Computed values

When Cd₂GeO₆Si (R3) is calculated with GGA-PBE, the theoretical band gap is 2.03 eV. We ran GGA-PBE on Mo₃STe₇W (P3m1) and found that its theoretical band gap is 0.00 eV. We ran GGA-PBEsol on a sheet of Pt3TeSSe4 (+1.6% uniaxial strain along a shortest lattice vector) and found that its length of lattice vector a is 3.770 Å, its lattice constant b is 19.19 Å, its mean nearest-neighbour (NN) spacing is 2.478 Å, its separation of the outermost nuclei along the surface normal is 2.905 Å, its smallest first-neighbour distance of platinum is 2.390 Å and its longest Pt–neighbour distance in the first coordination sphere is 2.635 Å. We ran PBE+U on BaSrTi2O6 (P4mm) (+1.6% uniaxial strain along [110]) and found that its theoretical band gap is 2.23 eV. In the lab, Ba0.5Sr0.5TiO3 (alloy, Pm-3m) shows an optical gap of 3.05 eV (film, spin-coated at 5500 rpm on Si, annealed at 850 C, Tauc plot from reflectance). When zinc-blende mercury telluride is calculated with r²SCAN, the cell volume per atom is 35.5 Å^3/atom. Measurements on it find a volume of 33.70 Å³/atom (diffraction). When CoHf₄Ir₃Sb₄ (P4̄3m) is calculated with GW (G0W0@PBEsol), the theoretical band gap is 1.45 eV. When NbP₂Ta (Imm2) (under uniaxial strain of +0.5% in the [100] direction) is calculated with MACE-MPA-0 (machine-learned potential) (remark: without LO-TO splitting), the highest-frequency Γ mode without LO–TO splitting is 308 cm⁻¹. We ran GGA-PBE on Ag₉BiGeIn (P3m1) and found that its formation enthalpy is 0.05 eV/atom. When ScInN2 (R-3m) (+2% biaxial strain in the (0001) plane, other dimensions held) is calculated with GGA-PBE, the theoretical band gap is 1.62 eV. We ran GGA-PBE on Na₂NbO₆Ta (Pmm2) and found that its lowest Γ-point phonon frequency excluding acoustic modes (imaginary reported as negative) is -82.14 cm⁻¹, its relative permittivity εr (electronic contribution, averaged over directions) is 5.175 and its n_avg (long-wavelength limit, mean over directions) is 2.275. We ran LDA+U on Co₃S₂Sn₂ (R3̄m) (moments aligned ferromagnetically) and found that its maximum spin magnetic moment on a single atom is 1.055 μ_B. As measured, Co3S2Sn2 (rhombohedral shandite-type, kagome Co layers, R-3m) has an ordered moment of 0.32 μB (single crystal, for Co, 2 K, bulk magnetization). When a 2D slab of Ga₃SSeTe is calculated with r²SCAN, the VBM depth below vacuum is 5.88 eV. We ran GGA-PBEsol on CoNi₂Si₆ (I4/mmm) and found that its formation enthalpy is -0.52 eV/atom. When Al2PAs (R3m) (at 3 GPa) is calculated with DFT-LDA, the cell volume per atom is 20.5 Å^3/atom. When Co₃HgMg₂O₆ (P3m1) is calculated with CHGNet 0.3.0 (machine-learned potential), the lowest Γ-point phonon frequency excluding acoustic modes (imaginary reported as negative) is -58.13 cm⁻¹. We ran r²SCAN on PdSnTh (F4̄3m) and found that its mass density is 9.747 g/cm³, its mean nearest-neighbour (NN) spacing is 2.935 Å, its length of lattice vector a is 6.779 Å and its average of the 8 shortest interatomic distances from the Pd site is 2.935 Å.